First-principles data

Within HSE06, Mn2MoN (R3m, #160) (+2% biaxial strain in the (11-20) plane) is found to have a magnetic moment per atom of 1.30 μB per atom.

Within SevenNet-l3i5 (machine-learned potential), AgCo2SbTe4 (I-42m, #121) (remark: without LO-TO splitting) is found to have a top zone-centre optical mode of 202 cm^-1.

Within r²SCAN+D3(BJ), AsSb (Pmma, #51) (Pmma order with 33% unlike pairs) is found to have a volume per atom of 26.2 A^3/atom. Experiment gives AsSb (R-3m) a volume of 25.35 Å³/atom (diffraction).

B7N4P3 (I-4m2, #119) (+2% uniaxial strain along [100]) was studied in r2SCAN, where its harmonic mean of the directional hole effective masses equals 0.346 m_e, its strain energy equals 5.134 meV atom⁻¹ and its applied uniaxial stress (σ > 0 for tension) equals 10.25 GPa.

Within PBEsol, FeGeRuTi (F-43m, #216) (remark: doubtful: the gap is so narrow that the bands may be crossed or inverted) is found to have a calculated energy gap of 0.07 eV.

Within PET-OMAD-S (machine-learned potential), MgAg2SiTe4 (I-42m) (-1.5% uniaxial strain along [110]) is found to have a strain energy of 0.878 meV atom⁻¹ and an applied uniaxial stress (σ > 0 for tension) of -0.575 GPa.

Within PET-MAD-S 1.6 (machine-learned potential), Sn2Te5 (C2/m, #12) is found to have a lowest q = 0 optical phonon frequency ν_opt (minus sign if imaginary) of 25.07 cm^-1.

CaCo5 (P6/mmm, #191) (+3.6% shear strain between [11-20] and [1-100]) was studied in PBEsol+DMFT, where its maximum dynamically screened moment of a d shell in the paramagnetic state equals 0.927 μ_B, its largest instantaneous d-electron local moment equals 1.603 μ_B and its quasiparticle mass renormalization equals 2.626.

FeNiPtSi3 (Pmm2, #25) was studied in PBEsol+DMFT, where its maximum dynamically screened moment of a d shell in the paramagnetic state equals 0.372 μ_B, its largest instantaneous d-electron local moment equals 1.690 μ_B and its quasiparticle mass renormalization equals 1.272.

EuPt (Cmcm) was studied in PBEsol, where its ΔH_f equals -0.96 eV atom⁻¹.

NbNi6V (P-6m2, #187) was studied in MACE-MPA-0 (machine-learned potential), where its ΔH_f equals -0.24 eV atom⁻¹.

Within SevenNet-0 (machine-learned potential), CrSn2 (P6222, #180) (-0.75% biaxial strain in the (0001) plane) is found to have a volume per atom of 22.0 A^3/atom. In the lab, unstrained CrSn2 (Fddd) shows a volume of 19.60 Å³/atom (diffraction).

C8H8Br4 (P21/c, #14) (at 2 GPa) was studied in r²SCAN+D3(BJ) (remark: doubtful), where its CBM effective mass equals 2.09 m_e.

bromoform (CHBr3) (P63, #173) was studied in HSE06+D3, where its lattice parameter along the a axis equals 6.460 Å, its unit-cell parameter c equals 7.355 Å, its mass density equals 3.157 g/cc, its average nearest-neighbor distance equals 1.586 Å, its shortest H–X distance (X in the first shell) equals 1.084 Å and its longest center-to-vertex distance in the H coordination polyhedron equals 1.084 Å.

Within rVV10, C10H8I2N2Pt (C2/c) (at 1.5 GPa) (remark: doubtful: the cell may not be fully relaxed) is found to have a CBM effective mass of 2.68 m_e.

Mg6TiS8 (Fm-3m) was studied in HSE06, where its onset of the high-absorption region (α ≥ 10/μm) equals 2.603 eV, its 589 nm reflectivity equals 20.22 %, its n(589 nm) equals 2.634, its optical extinction coefficient at a wavelength of 589 nm equals 0.000, its n(193 nm) equals 2.896 and its optical extinction coefficient at a wavelength of 193 nm equals 0.771.